DFT results

ilmenite-type MnNiO3 (R-3), -3% biaxial strain in the (0001) plane; PBEsol; calculated band gap Eg: 0.73 eV; vs measured: MnNiO3 (rhombohedral, R-3): band gap = 2.2 eV (nanostructure, UV-visible absorption)
hexagonal Al1 O1 Sc3 (P6_3/mmc); MACE-MPA-0 (machine-learned potential) (remark: without LO-TO splitting); top zone-centre optical mode: 607 cm⁻¹
tetragonal Ag4 Al5 Cu1 (P4/mmm); PBEsol; atomic volume: 15.6 Å^3/atom
tetragonal F5 Fr1 Ge2 (I4/mmm); DD-r²SCANH; calculated band gap Eg: 5.17 eV
rhombohedral Ag1 Au1 Cl6 (R-3), biaxially strained by -1% in the (0001) plane; DD-PBE0 (remark: doubtful: the step to a band edge, which was taken from another method's bands, may not hold here); calculated lowest direct band-gap energy E_dir: 1.339 eV
rhombohedral ordered Ba0.5Sr0.5F (R-3m); PBEsol; atomic volume: 27.7 Å^3/atom
Li2InGaSe4 (I-4); r2SCAN; density: 4.301 g/cm³; average nearest-neighbor distance: 2.472 Å; lattice parameter along the a axis: 5.930 Å; c-axis length: 11.29 Å; avg. NN distance at the Li site (4 neighbors): 2.552 Å
hexagonal La1 O3 Sc1 (P6_3/mmc); GAM (remark: doubtful: it includes the strain energy of another functional's geometry); formation enthalpy: -3.07 eV atom⁻¹
chalcopyrite CuBSe2, biaxially strained by +0.5% in the (001) plane; r²SCAN+D3(BJ); min. optical phonon freq. at Γ (imag. as negative): 76.89 cm⁻¹; direction-averaged optical dielectric constant: 8.810; polarization-averaged long-wavelength refractive index: 2.968
trigonal Ca1 La2 Te3 (P-3m1); r2SCAN; density of states within about 0.2 eV of the Fermi energy: 0.494 states/eV per atom; directionally averaged bare plasma frequency: 2.905 eV; free-carrier plasma energy in the ab plane: 3.423 eV; bare c-axis plasma frequency ωp,c: 1.369 eV; direction-averaged ρλ: 29.52 10⁻¹⁶ Ω m²; ρλ perpendicular to the c-axis: 21.69 10⁻¹⁶ Ω m²
tetragonal Ca1 Ga1 N1 Si1 (P4/nmm); PET-OMAD-S (machine-learned potential); formation enthalpy: -0.61 eV atom⁻¹
orthorhombic N3 W1 Zr2 (Immm); r2SCAN; min. optical phonon freq. at Γ (imag. as negative): -121.1 cm⁻¹
cubic Li1 Pt1 Ti1 Tl1 (F-43m); LDA; calculated lowest direct band-gap energy E_dir: 1.377 eV
tetragonal In2 N4 Sc1 Y1 (P4mm); MACE-MPA-0 (machine-learned potential) (remark: without LO-TO splitting); top zone-centre optical mode: 581 cm⁻¹
trigonal C2 Na1 Pd1 Rb1 (P3m1); HSE06; density: 3.378 g/cm³; average nearest-neighbor distance: 2.097 Å; lattice parameter along the a axis: 5.078 Å; c-axis length: 5.259 Å; avg. NN distance at the Na site (12 neighbors): 3.390 Å
MgCd3S4 (C2/m); HSE06; min. optical phonon freq. at Γ (imag. as negative): 71.73 cm⁻¹
tetragonal Pd3 Pt2 (I4/mmm), +1.5% biaxial (110) strain at constant perpendicular cell length; EAM (force field); ΔE vs. the undeformed cell: 10.16 meV/atom; direction-averaged in-plane stress σip (positive for tension): 6.842 GPa
cubic In1 Li3 (Fm-3m), at p = 3 GPa; r²SCAN+D3(BJ); density of states within about 0.2 eV of the Fermi energy: 0.346 states/eV per atom; ⟨vF⟩: 9.434 10⁵ m/s
tetragonal Al3 B1 Ni8 (P422); PBEsol (remark: without LO-TO splitting); top zone-centre optical mode: 583 cm⁻¹
BaLaSi2 (Cmcm); r²SCAN+D3(BJ); atomic volume: 28.6 Å^3/atom
tolovkite (IrSbS); PBEsol (remark: without LO-TO splitting); top zone-centre optical mode: 355 cm⁻¹
tetragonal B1 In2 P3 (I-4m2), +3% [001] uniaxial strain; TPSS; calculated lowest direct band-gap energy E_dir: 0.319 eV
CaCu2Zn2 (I4/mmm); r2SCAN; atomic volume: 17.3 Å^3/atom
monoclinic As1 Bi1 P1 Sb1 Ti4 (P2/m), biaxially strained by +1.5% in the (001) plane; r2SCAN; density of states within about 0.2 eV of the Fermi energy: 0.620 states/eV per atom; ΔE vs. the undeformed cell: 4.224 meV/atom; direction-averaged in-plane stress σip (positive for tension): 2.375 GPa